Computed values

| crystal | symmetry | case | observed | method | mean atomic volume [Å3/atom] |
|---|---|---|---|---|---|
| NbGe | No. 194 | - | - | DFT-LDA | 17.3 |
| BeP | C2/m | - | - | B1WC | 14.5 |
| Co4Ni2Al3In3 | I4/mmm | - | - | PET-OMat-S (machine-learned potential) | 13.6 |
| Zr2PdGe | P4/mmm | - | - | DFT-LDA | 17.3 |
| LaGeAl₃ | No. 107 | - | - | PET-MAD-S 1.6 (machine-learned potential) | 20.5 |
| RbScO2 | P63/mmc | - | volume = 14.63 Å³/atom (diffraction) | MS0 | 14.9 |
| SiP | R3m | - | SiP (Cmc21): volume = 20.64 Å³/atom (293 K, diffraction) | PET-MAD-S 1.6+D3(BJ) (machine-learned potential) | 20.2 |
| WMoIrCo | No. 47 | - | - | hybrid DFT (HSE06) | 13.7 |
| MoAgNi2 | I-4m2 | - | - | r2SCAN+rVV10 | 13.1 |
| Ag2CdGeSe4 | I-4 | - | - | DFT (r2SCAN) | 26.5 |
| CdSe | Fm-3m | +1% biaxial strain in the (001) plane | unstrained CdSe (P63mc): volume = 28.05 Å³/atom (diffraction) | PET-OMat-S (machine-learned potential) | 24.0 |
| YW2Si2C | P4/mmm | - | - | DFT (PBEsol) | 15.4 |
| VBiO₅ | No. 15 | - | - | DFT-LDA | 15.2 |
| VPd₂Au | No. 123 | - | - | DFT (PBEsol) | 14.7 |
| VCo₃Ga₄ | No. 123 | - | - | HISS | 11.8 |
| Si2N2O | Cmc21 | -4.5% biaxial strain in the (010) plane | unstrained Si2N2O (Cmc21): volume = 11.70 Å³/atom (diffraction) | PET-OMAD-S (machine-learned potential) | 11.1 |